Simulation summary

compound, symmetry, case, functional, remark, result, measured
TiCo, Pm-3m, -3.6% uniaxial strain along [111], WC, doubtful, maximum site-projected spin moment 0.731 Bohr magnetons, -
Sr2ScRuO6, C2/m, -, r²SCAN, -, maximum site-projected spin moment 2.041 Bohr magnetons, "Sr2ScRuO6 (P21/c): ordered moment 1.97 μB (for Ru, 3 K, neutron powder diffraction)"
Ba2LaRuO6, R-3, +1.6% uniaxial deformation along [1-100], mBJ, -, maximum site-projected spin moment 2.116 Bohr magnetons, "unstrained Ba2LaRuO6 (P-1): ordered moment 1.96 μB (powder, for Ru, neutron diffraction)"
SrMgCoGa2, P4/mmm, (100)-layered antiferromagnetic order, PBEsol, -, maximum site-projected spin moment 0.000 Bohr magnetons; E − E(FM start) 3.11 meV per Co atom, -
RbNdS2, R-3m, +1.5% [0001]/[11-20] shear strain, TM, -, maximum site-projected spin moment 2.965 Bohr magnetons, -
Sr3LaRuZnO8, Amm2, "biaxial ε∥ = -1.6%, (100) plane", PBEsol, -, maximum site-projected spin moment 1.398 Bohr magnetons; strain energy 5.169 meV/atom; mean biaxial stress (tension positive) -3.712 GPa, -
Li2Co2TeO6, C2/m, -, r²SCAN, -, maximum site-projected spin moment 2.660 Bohr magnetons, -
C14H8CuN6O2, P-1, at 3 GPa, rVV10, -, maximum site-projected spin moment 0.485 Bohr magnetons, -
Sr2UNiO6, Fm-3m, -, PBEsol, -, maximum site-projected spin moment 1.429 Bohr magnetons, -
Ru2Ir9Co, P4/mmm, "biaxial ε∥ = +1%, (100) plane", PBEsol, doubtful, maximum site-projected spin moment 0.716 Bohr magnetons, -
Ba2Al3FeO8, P3, -, r²SCAN, -, maximum site-projected spin moment 3.806 Bohr magnetons, -
double perovskite barium manganese tungstate, Fm-3m, -, LDA+U, not the ground state, maximum site-projected spin moment 4.489 Bohr magnetons, "ordered moment 4.5 μB (cubic double perovskite, for Mn, 2 K, neutron powder diffraction)"